Q: What does revPBE+D3(BJ) give for cubic antiperovskite Ca$_{3}$NSb?
A: The calculated smallest direct gap is 0.384 eV.

Q: What does PET-OMat-S (machine-learned potential) give for Ga$_{2}$AlPSb$_{2}$ (I-4m2)?
A: The cell volume per atom is 27 Å3/atom.

Task: estimate the PET-OMAD-S (machine-learned potential) result for Al$_{2}$BP$_{3}$ (P3m1).
Answer: C$_{44}$ 45.93 GPa, Poisson's ratio (Voigt–Reuss–Hill average) 0.274, calculated Vickers hardness (empirical relation) 7.796 GPa, polycrystalline longitudinal sound velocity 8.133 km/s, transverse sound velocity v$_{t}$ of the polycrystalline aggregate 4.538 km/s and Debye temperature from elastic wave velocities 580.4 K

Task: estimate the LDA (VWN) result for purple plague (AuAl2) (Fm-3m).
Answer: DOS near E$_{F}$ (about ±0.2 eV) 0.304 states/eV per atom and average electron speed at the Fermi level 10.86 10⁵ m/s

Q: What does DFT-PBEsol give for Be$_{2}$ZnCu$_{3}$ (P-3m1)?
A: The DOS near E$_{F}$ (about ±0.4 eV) is 0.237 states/eV per atom, the polycrystalline shear modulus in the Voigt-Reuss-Hill approximation is 58.40 GPa, the isotropic Young's modulus in the Voigt–Reuss–Hill (VRH) scheme is 154.8 GPa, the frequency of the highest optical mode at Γ in the computed cell is 417.9 cm^-1, the ΔH$_{mix}$ relative to BeCu (Pm-3m) and ZnCu (Pm-3m) is 47.70 meV per atom and the Poisson's ratio (Voigt–Reuss–Hill average) is 0.326.

Q: What does r2SCAN+rVV10 give for alpha-CaF$_{2}$?
A: The minimum optical phonon frequency ω$_{min}$ at the Γ point (imaginary modes negative) is 284.3 cm^-1.

Q: What does optB88-vdW give for AgInTe$_{2}$ (I-42d)?
A: The ΔH$_{f}$ is -0.2 eV atom⁻¹.
When it is measured, the formation enthalpy is -115 kJ/mol, or -0.298 eV per atom (at 298 K, by electromotive force measurements).

Task: estimate the DFT-PBEsol result for zircon-type ScPO4 (I41/amd).
Answer: calculated smallest direct gap 4.951 eV